the RPA on formation and cohesion (on PBEsol's orbitals) run on N2NaNb (space group R-3m, No. 166) finished: formation energy in the random phase approximation = -0.82 eV atom⁻¹
the RPA on formation and cohesion (on PBEsol's orbitals) run on Sr2CaAs2 (space group Cmc21) (remark: from grey As) finished: formation energy in the random phase approximation = -1.25 eV atom⁻¹
the RPA on formation and cohesion (on PBEsol's orbitals) run on Ir2KP2 (space group I4/mmm, No. 139) finished: formation energy in the random phase approximation = -0.57 eV atom⁻¹
the RPA on formation and cohesion (on PBEsol's orbitals) run on As2GeNi3Sc3 (space group P-62m, No. 189) (remark: from grey As) finished: formation energy in the random phase approximation = -0.98 eV atom⁻¹
the RPA on formation and cohesion (on PBEsol's orbitals) run on Zr2Cu (space group I4/mmm) (remark: from hcp Zr) finished: formation energy in the random phase approximation = -0.15 eV atom⁻¹; vs expt.: formation enthalpy -33 kJ/mol (by calorimetry)
the RPA on formation and cohesion (on PBEsol's orbitals) run on tetragonal Ge2LaPt2 finished: formation energy in the random phase approximation = -0.97 eV atom⁻¹
the RPA on formation and cohesion (on PBEsol's orbitals) run on half-Heusler MgNiBi (space group F-43m) finished: formation energy in the random phase approximation = -0.25 eV atom⁻¹
the RPA on formation and cohesion (on PBEsol's orbitals) run on BiPtSc (space group F-43m, No. 216) finished: formation energy in the random phase approximation = -1.01 eV atom⁻¹
the RPA on formation and cohesion (on PBEsol's orbitals) run on PtYZn2 (space group Pmmn, No. 59) finished: formation energy in the random phase approximation = -0.75 eV atom⁻¹
the RPA on formation and cohesion (on PBEsol's orbitals) run on half-Heusler lanthanum platinum bismuthide finished: formation energy in the random phase approximation = -1.08 eV atom⁻¹
the RPA on formation and cohesion (on PBEsol's orbitals) run on GaLiSi (space group P6_3mc, No. 186) finished: formation energy in the random phase approximation = -0.23 eV atom⁻¹, atomisation energy per atom within the random phase approximation (RPA) = 3.05 eV atom⁻¹
the RPA on formation and cohesion (on PBEsol's orbitals) run on Ba2F6LiNa (space group R-3, No. 148) finished: formation energy in the random phase approximation = -3.61 eV atom⁻¹, atomisation energy per atom within the random phase approximation (RPA) = 4.56 eV atom⁻¹
the RPA on formation and cohesion (on PBEsol's orbitals) run on alpha-GeTe (space group R3m) finished: formation energy in the random phase approximation = -0.04 eV atom⁻¹, atomisation energy per atom within the random phase approximation (RPA) = 2.95 eV atom⁻¹; vs expt.: formation enthalpy -49.5 kJ/mol (powder, 298 K), cohesive energy 589 kJ/mol (heats of formation)
the RPA on formation and cohesion (on PBEsol's orbitals) run on RhSi (space group Pnma) finished: formation energy in the random phase approximation = -0.79 eV atom⁻¹, atomisation energy per atom within the random phase approximation (RPA) = 5.66 eV atom⁻¹; vs expt.: RhSi (P213): formation enthalpy -122.17 kJ/mol, or -0.63312 eV/atom
the RPA on formation and cohesion (on PBEsol's orbitals) run on LiPt7 (space group Fm-3m, No. 225) finished: formation energy in the random phase approximation = -0.24 eV atom⁻¹
the RPA on formation and cohesion (on PBEsol's orbitals) run on BLi9N4 (space group P2/m, No. 10) finished: formation energy in the random phase approximation = -0.60 eV atom⁻¹, atomisation energy per atom within the random phase approximation (RPA) = 3.31 eV atom⁻¹
the RPA on formation and cohesion (on PBEsol's orbitals) run on Cu2S3Se (space group R-3, No. 148) finished: formation energy in the random phase approximation = -0.14 eV atom⁻¹, atomisation energy per atom within the random phase approximation (RPA) = 2.94 eV atom⁻¹
the RPA on formation and cohesion (on PBEsol's orbitals) run on Cd2LaPd (space group Cmcm, No. 63) finished: formation energy in the random phase approximation = -0.59 eV atom⁻¹
the RPA on formation and cohesion (on PBE's orbitals) run on copper(I) oxide (space group Pn-3m, No. 224) finished: formation energy in the random phase approximation = -0.51 eV atom⁻¹, atomisation energy per atom within the random phase approximation (RPA) = 3.48 eV atom⁻¹; vs expt.: formation enthalpy -169 kJ/mol, or -0.584 eV/atom (298 K), cohesive energy 1094.4 kJ/mol (298 K)
the RPA on formation and cohesion (on PBEsol's orbitals) run on BaInSn (space group P3m1, No. 156) (remark: from fcc In and white Sn) finished: formation energy in the random phase approximation = -0.61 eV atom⁻¹
the RPA on formation and cohesion (on PBEsol's orbitals) run on LaTl2 (space group Cmmm, No. 65) finished: formation energy in the random phase approximation = -0.41 eV atom⁻¹
the RPA on formation and cohesion (on PBEsol's orbitals) run on Na2LiSn (space group F-43m) (remark: from white Sn) finished: formation energy in the random phase approximation = -0.22 eV atom⁻¹
the RPA on formation and cohesion (on PBEsol's orbitals) run on Ba2YNbO6 (space group Fm-3m) finished: formation energy in the random phase approximation = -3.34 eV atom⁻¹
the RPA on formation and cohesion (on PBEsol's orbitals) run on MgSiN2 (space group R-3m) finished: formation energy in the random phase approximation = -1.01 eV atom⁻¹, atomisation energy per atom within the random phase approximation (RPA) = 4.85 eV atom⁻¹
the RPA on formation and cohesion (on PBEsol's orbitals) run on AsPd2 (space group Fm-3m, No. 225) (remark: from grey As) finished: formation energy in the random phase approximation = -0.30 eV atom⁻¹
the RPA on formation and cohesion (on PBEsol's orbitals) run on Li4Sn (space group R-3m, No. 166) (remark: from white Sn) finished: formation energy in the random phase approximation = -0.38 eV atom⁻¹
the RPA on formation and cohesion (on PBEsol's orbitals) run on GaLaO6Y2 (space group Cmc2_1, No. 36) finished: formation energy in the random phase approximation = -3.38 eV atom⁻¹
the RPA on formation and cohesion (on PBEsol's orbitals) run on AsPtSc (space group F-43m, No. 216) (remark: from grey As) finished: formation energy in the random phase approximation = -1.16 eV atom⁻¹
the RPA on formation and cohesion (on PBEsol's orbitals) run on AsPtY (space group P6_3mc, No. 186) (remark: from grey As) finished: formation energy in the random phase approximation = -1.30 eV atom⁻¹
the RPA on formation and cohesion (on PBEsol's orbitals) run on BaGa2O4 (space group P6322) finished: formation energy in the random phase approximation = -2.42 eV atom⁻¹, atomisation energy per atom within the random phase approximation (RPA) = 4.80 eV atom⁻¹
the RPA on formation and cohesion (on PBEsol's orbitals) run on LiLaSiO4 (space group Pna21) finished: formation energy in the random phase approximation = -3.17 eV atom⁻¹
the RPA on formation and cohesion (on PBEsol's orbitals) run on PtSi4Zr4 (space group C2/m, No. 12) (remark: from hcp Zr) finished: formation energy in the random phase approximation = -1.02 eV atom⁻¹